DFT results

ordered AgAl0.5Ga0.5STe in C2 was studied in evGW@r2SCAN, where its calculated band gap Eg equals 2.1 eV. Within DFT-PBEsol, D019 Fe3Ga in P63/mmc (-1% [0001] uniaxial strain) is found to have a net magnetization of 1.6 μ_B/atom. Within GFN1-xTB (tight binding), zinc-blende beryllium selenide (-2% (111) biaxial strain) is found to have a volume per atom of 16 Å³ per atom. the gold aluminum sulfide AuAlS2 in R3m was studied in DFT-PBEsol (remark: doubtful), where its relative permittivity εr (electronic contribution, averaged over directions) equals 10.52 and its mean long-wavelength refractive index equals 3.243. Within PET-OMat-S (machine-learned potential), intermetallic TiTaCo3Ag in R3m is found to have a volume per atom of 14 Å³ per atom. Within DFT-HSE06, IrPb in P63/mmc is found to have a volume per atom of 21 Å³ per atom. Experimentally, it has a volume of 19.21 Å³/atom (diffraction). Ba3ZnAs2O in P4/mmm was studied in SevenNet-l3i5 (machine-learned potential), where its ΔEf equals -1.3 eV per atom. CdPb3SSe3 in Imm2 (Imm2-ordered, unlike-pair fraction 50%) was studied in DFT-HSE06, where its median photon energy of the optical transitions equals 3.352 eV. Within DFT-r2SCAN, Ti2MnRh2CuGa2 in P-4m2 is found to have an electronic density of states near the Fermi level (within about 0.2 eV) of 0.315 states/eV per atom, a Voigt–Reuss–Hill shear modulus of 88.71 GPa, a Hill-averaged Young's modulus of 231.3 GPa, a C11 of 326.6 GPa, a C12 of 109.7 GPa and a C13 of 156.1 GPa. actinium sesquioxide in P-3m1 (-2% (0001) biaxial strain) was studied in HSEsol, where its calculated band gap Eg equals 4.8 eV. Within OFR2, NbV2Ge6 in C222 (-2.25% biaxial strain in the (010) plane, other dimensions held) is found to have an electronic density of states near the Fermi level (within about 0.2 eV) of 0.508 states/eV per atom. ordered Hf0.5Zr0.5TiMnRu in P-4m2 was studied in DFT-PBEsol, where its ΔEf equals -0.4 eV per atom. In3Al4As4Bi3 in R3m (at the lattice parameters of In3Al4As4Sb3) was studied in DFT-HSE06, where its calculated band gap Eg equals 0.0 eV. Within DFT-r2SCAN, the tungsten aluminum oxide WAlO4 in P21/c is found to have a volume per atom of 10 Å³ per atom. Measurements on WAlO4 (C2/m) find a volume of 9.78 Å³/atom (diffraction). beta-dialuminium titanium pentaoxide (+1% [001] uniaxial strain) was studied in DFT-r2SCAN, where its directionally averaged hole effective mass (harmonic mean) equals 1.075 m0, its total energy per atom referenced to zero strain equals 0.636 meV per atom and its longitudinal stress in uniaxial tension (+) or compression (−) equals 2.292 GPa. Within MS-PBEl, PtSbS in P213 (under 6 GPa pressure) is found to have a calculated band gap Eg of 0.0 eV. Measurements on PtSbS (P213) at ambient pressure find a band gap of 0 eV (a metal, no gap). Within DFT-r2SCAN, V2FeGa in Ama2 is found to have a unit-cell edge length a of 4.584 Å, a b-axis length of 6.604 Å, a length of lattice vector c of 6.541 Å, a calculated density of 7.629 g/cm³ and a mean nearest-neighbour distance of 2.353 Å. Within RS-DDH, SeOH2 in Pca21 (under 3 GPa pressure) is found to have a calculated band gap Eg of 3.6 eV. NpCuPO in P4/nmm was studied in rMS-RPBEl (remark: doubtful: it includes the strain energy of another functional's geometry), where its ΔEf equals -1.3 eV per atom. Within DFT-r2SCAN, intermetallic Ca3RhCu in P21/m is found to have a volume per atom of 25 Å³ per atom. the rubidium cesium niobium oxide Rb2CsNbO4 in I-42m was studied in AM05, where its volume per atom equals 25 Å³ per atom. Within DFT-r2SCAN, NaZrPO5 in C2/c is found to have a volume per atom of 13 Å³ per atom. Within MACE-MPA-0 (machine-learned potential), the manganese iron magnesium nitride MnFe2MgN in P4/mmm (-1% (001) biaxial strain) is found to have a volume per atom of 11 Å³ per atom. ordered Sr0.5Ca0.5Mg2Al2N4 in P1 (+0.75% (001) biaxial strain) was studied in vdW-DF2, where its volume per atom equals 13 Å³ per atom.